First-principles data

formula  symmetry  system  method  remark  result  experiment
ordered In0.375Ga0.625P  R3m, rhombohedral  -  r²SCAN  without LO-TO splitting  highest zone-center phonon frequency 385 cm⁻¹  -
Al4 O8 Si1  C2/m, monoclinic  -  MACE-MPA-0 (machine-learned potential)  -  formation energy -3.08 eV per atom  -
As1 Cl1 Hg3 I2  Pm, monoclinic  -  PBEsol+SOC  -  theoretical band gap 0.29 eV  -
SnTe3  P4/mmm  -  HSE06  without LO-TO splitting  highest zone-center phonon frequency 142 cm⁻¹  -
InGa3AsSb3  Cm  -  optB88-vdW  -  density of states within about 0.2 eV of the Fermi level 0.408 states/eV per atom  -
Cl6 Pt1 S2  P-1, triclinic  at 4 gigapascals  optB88-vdW  -  theoretical smallest direct gap 1.685 eV  -
H1 Na1 Se1 Zn1  R-3m, rhombohedral  +0.75% equibiaxial strain in (11-20)  M06-SX  -  theoretical band gap 3.66 eV  -
As1 Au1 K1 Rb1  P2_1/m, monoclinic  same cell size and shape as RbKAgAs  GGA-PBEsol  doubtful  static dielectric constant 13.4  -
In1 Mg1 Sc2  Pmmm, orthorhombic  -  HSE12s  -  elastic Debye temperature 380.8 K  -
SrSiAsP  I212121  -  r²SCAN  -  formation energy -0.79 eV per atom  -
trifluorosilane  Cmc2_1, orthorhombic  at 3 gigapascals  SevenNet-0+D3(BJ) (machine-learned potential)  without LO-TO splitting  highest zone-center phonon frequency 2599 cm⁻¹  -
Hf1 O3 Zn1  Amm2, orthorhombic  -  MACE-MPA-0 (machine-learned potential)  -  formation energy -2.53 eV per atom  -
Ca1 La1 Pd1  Cmcm, orthorhombic  -  r2SCAN+rVV10  -  formation energy -0.53 eV per atom  -
ordered Sn0.2Si0.8  Imm2, orthorhombic  -  r²SCAN  -  density 3.383 g/cm³; mean distance to the nearest neighbour 2.404 Å; lattice constant a 3.996 Å; lattice constant b 19.98 Å; lattice constant c 5.681 Å; mean distance from the Sn site to its 4 nearest neighbours 2.571 Å  -
cadmium aluminum selenide  I-42m, tetragonal  -  LDA  -  volume 24.6 Å³ per atom  CdAl2Se4 (I-4): volume 25.20 Å³/atom (diffraction)
Ag2 Al3 Co1  P4/mmm, tetragonal  same cell size and shape as Ir2CoAl3  r2SCAN+rVV10  -  density of states within about 0.2 eV of the Fermi level 0.399 states/eV per atom  -
H4 I2 Rb2 S1 Se1  Pmm2, orthorhombic  -  r²SCAN  -  hole mass (harmonic mean over directions) 1.100 m_e; highest zone-centre vibration of the computed cell 2536 cm⁻¹; energy of mixing from RbH2SeI and RbH2SI in the Pmma structure 0.027 meV/atom  -
ordered Al0.5Ga0.5SbO4  P2, monoclinic  +1% equibiaxial strain in (001)  r2SCAN+rVV10  -  theoretical smallest direct gap 2.618 eV  -
SrAl2Te4  I422  -  r²SCAN  -  lattice constant a 8.406 Å; lattice constant c 6.716 Å; density 4.563 g/cm³; mean distance to the nearest neighbour 2.763 Å  -
ordered Si0.5Ge0.25Sn0.25  Fmm2, orthorhombic  +1.5% uniaxial deformation along [001], cell otherwise fixed  r²SCAN  -  theoretical band gap 0.00 eV  -
perovskite Ti3AlN  -  -  HISS  -  theoretical band gap 0.00 eV  -
Ca1 In1 Li1 S3  C2/m, monoclinic  -  HSE06  -  theoretical band gap 2.46 eV  -
Co3 Ir1 Sc6 Sn2  I4mm, tetragonal  -  GGA-PBEsol  -  density 6.961 g/cm³; mean distance to the nearest neighbour 2.747 Å; lattice constant a 4.368 Å; lattice constant c 21.91 Å; mean distance from Ir to its 13 nearest neighbours 2.870 Å; mean distance from Co to its 13 nearest neighbours 2.853 Å  -
Au1 Pd2 V1  P4/mmm, tetragonal  -  TM  -  volume 14.9 Å³ per atom  -
Bi1 Mn2 Rh2 Sb1  P-4m2, tetragonal  -  mBEEF  -  density of states within about 0.4 eV of the Fermi level 0.653 states/eV per atom; spin polarisation near the Fermi level -2.69 %; largest spin moment on one atom 4.123 μB  -
Rb2TiCl4Br2  I4/mmm  -  HSE06  without LO-TO splitting  highest zone-center phonon frequency 338 cm⁻¹  -
Hf3ScTi4Sb4  I4mm  -  LDA  doubtful: it includes the strain energy of another functional's geometry  formation energy -0.60 eV per atom  -
Li2 N2 Ti1  P-3m1, trigonal  -  HSE06  -  theoretical smallest direct gap 2.631 eV  -
O1 Sc2 Zn1  R3m, rhombohedral  same cell size and shape as MgSc2O  r²SCAN  without LO-TO splitting  highest zone-center phonon frequency 362 cm⁻¹  -
CaPd2P4  I4/mmm  on the lattice of BaPd2P4  rSCAN  -  density of states within about 0.2 eV of the Fermi level 0.252 states/eV per atom  -
As1 In3 N2  P3m1, trigonal  -  GGA-PBEsol  without LO-TO splitting  highest zone-center phonon frequency 521 cm⁻¹  -
nitrogen(IV) oxide  P-1, triclinic  at 2 gigapascals  HSE06+D3  -  volume 11.8 Å³ per atom  NO2 (P21/c) at ambient pressure: volume 13.54 Å³/atom (228 K, diffraction)